Computed values

ordered GeSe0.5Te0.5 in Pmn2_1 was studied in r2SCAN+rVV10, where its volume equals 26.0 Å³/atom.
ordered GaSe0.5S0.5 in P2_1/m was studied in LDA, where its volume equals 22.3 Å³/atom.
Within vdW-DF2, Ti2Sn3S6Se4 in P3m1 is found to have a volume of 25.6 Å³/atom.
TiSe2 in C2/m was studied in HSE06, where its volume equals 25.3 Å³/atom. Experiment gives TiSe2 (P-3m1) a volume of 21.80 Å³/atom (diffraction).
AlTaCo2 in P4/mmm was studied in PET-OMat-S (machine-learned potential), where its volume equals 12.9 Å³/atom.
LiKRbP in P6_3mc was studied in HSE06, where its volume equals 31.3 Å³/atom.
Within PET-OMat-S+D3(BJ) (machine-learned potential), ordered Hf0.5Zr0.5S1.75Se0.25 in P3m1 is found to have a volume of 22.0 Å³/atom.
Within PET-OMat-S (machine-learned potential), orthorhombic AgCNS in Pnnm is found to have a volume of 21.8 Å³/atom. In experiments on AgCNS (Pnnm), the volume is 20.16 Å³/atom (diffraction).
Within r2SCAN, Nb2Mo2CN3 in P3m1 (-1.2% uniaxial strain along [0001]) is found to have a volume of 10.6 Å³/atom.
Ga2Ni3IrRe2 in P-4m2 was studied in BEEF-vdW, where its volume equals 13.3 Å³/atom.
Within rVV10, PbAgOBr in P4/nmm (at a pressure of 2 GPa) is found to have a volume of 24.8 Å³/atom.
ZrInN2 in P4/mmm was studied in MACE-MPA-0 (machine-learned potential), where its volume equals 12.8 Å³/atom.